With MVS, we obtain for the (001) facet of Mo₂V in I4/mmm (4.6 Å slab) (remark: doubtful) a calculated band gap of 0.00 eV.
With HSE06, we obtain for Ti₃TaNb₂Hf₂C₈ in P1 a calculated band gap of 0.00 eV.
With HSE06, we obtain for Fe2Co in P-6m2 a calculated band gap of 0.00 eV.
Calculations on Al₃NiMn₂ in P4/mmm with r²SCAN yield a calculated band gap of 0.00 eV.
Calculations on Ba3SeTe2 in P-3m1 with evGW0@PBEsol yield a calculated band gap of 2.63 eV.
Calculations on L12 Ni₃Cr with rev-vdW-DF2 yield a calculated band gap of 0.00 eV.
With vdW-DF-C09, we obtain for the (001) facet of Pd₂Pt₃Fe₄ in C2/m (7.7 Å slab) a calculated band gap of 0.00 eV.
Calculations on Al₃Ga₂P₅ in Cm with r²SCAN yield a calculated band gap of 1.91 eV.
Calculations on the (110) surface of Sr3CaZn2 in P4mm (10.9 Å film) with r²SCAN yield a calculated band gap of 0.00 eV.
With r²SCAN+D3(BJ), we obtain for the (111) facet of V in Im3̄m (7.7 Å slab) a calculated band gap of 0.00 eV. As measured, bulk V (Im-3m) has a band gap of 0 eV (a metal, no gap).
Calculations on the (100) surface of InAl4PSb4 in I-4 (19.2 Å film) with HSE06 yield a calculated band gap of 1.09 eV.
With HSE06+D3, we obtain for an isolated sheet of Zr₂Hf₃S₄Se₆ in Cm (1-layer slab) a calculated band gap of 1.41 eV.
Calculations on HfSc₃O₆ in P2₁/m with HSE06 yield a calculated band gap of 0.00 eV.
Calculations on the (101̄0) facet of PdZrSi in P6̄2m (22.8 Å slab) with HSE06 yield a calculated band gap of 0.00 eV.
Calculations on the (110) facet of InAgIrMg in F4̄3m (9.1 Å slab) with HSE06 yield a calculated band gap of 0.00 eV.
With rSCAN, we obtain for PbPtHf₂ in P4/mmm a calculated band gap of 0.00 eV.
Calculations on Y2GaSn2 in C2/m with HSEsol yield a calculated band gap of 0.00 eV.
Calculations on a (311) film of IrSn2 (about 8 Å thick) with HISS yield a calculated band gap of 0.00 eV.
Calculations on the (110) surface of CaLaZnIn in F-43m (8.0 Å film) with HISS yield a calculated band gap of 0.00 eV.
With HSE06, we obtain for the (001) facet of CrLa₂O₆ in C2/c (16.0 Å slab) a calculated band gap of 3.28 eV. Experimentally, bulk CrLa2O6 (C2/c) has a band gap of 2.39 eV (powder, diffuse reflectance absorption edge).
Calculations on a (101) thin film of SnInCu (roughly 11 Å in thickness, a {111} face of the cubic parent, outermost indium substituted with gold) with r²SCAN yield a calculated band gap of 0.00 eV.
With AM05, we obtain for the (100) surface of AuAg in Pmma (11.9 Å film) a calculated band gap of 0.00 eV.
Calculations on an isolated sheet of AuHS in Aem2 (1-layer slab) with r²SCAN+D3(BJ) yield a calculated band gap of 1.91 eV.
With HSE06+D3, we obtain for an isolated sheet of HRhS₂ in Pmn2₁ (N = 3 layers) (remark: doubtful: the k-points may have missed a band edge, or a crossing of bands) a calculated band gap of 1.58 eV.
With HSE06, we obtain for the (001) facet of AlGa₂Au₃ in Pmmn (5.2 Å slab) a calculated band gap of 0.00 eV.
With WC, we obtain for the (010) facet of AlGa₂AsSe₃ in Cm (5.8 Å slab) (remark: doubtful: the cell's symmetry or starting geometry may have kept it from a lower structure) a calculated band gap of 0.51 eV.
With HSE06, we obtain for Ni₂Nb₅MnTa₄ in C2/m a calculated band gap of 0.00 eV.
Calculations on the (110) facet of PdSrTe in I4₁md (9.4 Å slab) with HSE06 yield a calculated band gap of 1.10 eV.
With HSE12, we obtain for a (110) thin film of CsH₂N (≈10-Å-thick layer with the outermost H substituted by Li, indices in the ordered crystal's lattice basis) a calculated band gap of 0.84 eV.
Calculations on the (110) facet of NpSb₂ in Cmce (8.6 Å slab) with LDA yield a calculated band gap of 0.00 eV.
With HSE06, we obtain for the (111) facet of In₂Sc₆O in Fm3̄m (5.1 Å slab) a calculated band gap of 0.00 eV.
Calculations on Cu₄Ni₂Y in I4/mmm with HSE12s+SOC yield a calculated band gap of 0.00 eV.